DFT results

| formula | space group | theory | remark | formation energy [eV per atom] | measured |
|---|---|---|---|---|---|
| BaHgS2 | Pmc2_1, no. 26 | HSE06 hybrid DFT | - | -1.3 | - |
| NiNb2O6 | Pbcn | r2SCAN meta-GGA | - | -2.6 | - |
| tetragonal Zn3P2 | - | LAK | - | -0.3 | formation enthalpy -38 kcal/mol, or -0.33 eV/atom (298 K) |
| TiCl4 | P21/c | B3LYP | it relaxed far from the starting structure | -1.8 | - |
| X2-Y2SiO5 | C2/c, no. 15 | HSE06+D3 | - | -3.6 | formation enthalpy -2868 kJ/mol (high-temperature drop solution calorimetry) |
| CsTmZnTe3 | Cmcm, no. 63 | r²SCAN+D3 | - | -1.3 | - |
| FeB-type LaSi | Pnma, no. 62 | rev-vdW-DF2 | - | -0.7 | formation enthalpy -130 kJ/mol (298 K) |
| chalcopyrite CuGaSe2 | - | MS2 | - | -0.4 | formation enthalpy -316.6 kJ/mol |
| KV2O4(IO3)3 | Ima2 | r²SCANh | - | -1.2 | - |
| PdPb2 | I4/mcm, no. 140 | r2SCAN meta-GGA | - | -0.2 | - |
| antifluorite Be2B | - | r²SCAN0 | - | 0.1 | formation enthalpy -16.7 kcal/mol (298 K) |
| marcasite-type CrSb2 | - | HSE06, corrected for spin-orbit coupling | - | -0.1 | - |
| alpha-CuInSe2 | - | DFT (PBE) | - | -0.4 | formation enthalpy -200 kJ/mol |
| farringtonite Mg3(PO4)2 | - | HSEsol | - | -2.8 | formation enthalpy -3780.7 kJ/mol (298 K) |
| TmIn3 | Pm-3m | r²SCANh | - | -0.5 | - |
| L21 Pd2HfGa | - | MACE-MPA-0 (a learned potential that was trained on PBE), at its own relaxed structure and not DFT's | - | -0.7 | - |
| hexagonal YAlO3 | P63/mmc | PBE0 | - | -3.4 | YAlO3 (perovskite, Pnma): formation enthalpy -1813.4 kJ/mol (298 K) |
| Bi3FeMo2O12 | C2/c | r²SCAN, corrected for spin-orbit coupling | - | -1.7 | - |
| Li3Al2 | R-3m, no. 166 | vdW-DF2 | - | -0.3 | - |
| Fe2Ge3 | P-4c2, no. 116 | HSE06+D3 | - | 0.1 | - |
| CeS | Fm-3m, no. 225 | PET-OMat (a learned potential that was trained on PBE), at its own relaxed structure and not DFT's | - | -2.0 | formation enthalpy -2.381 eV/atom (298 K) |
| sinoite (Si2ON2) | - | RPBE | - | -1.4 | formation enthalpy -888 kJ/mol, or -1.84 eV/atom (powder, 298.15 K, Knudsen-cell mass spectrometry) |
| calcite-type FeBO3 | R-3c | RPBE | - | -1.6 | - |
| CsTa3O6(SeO3)2 | P-3m1, no. 164 | r2SCAN meta-GGA | - | -2.3 | - |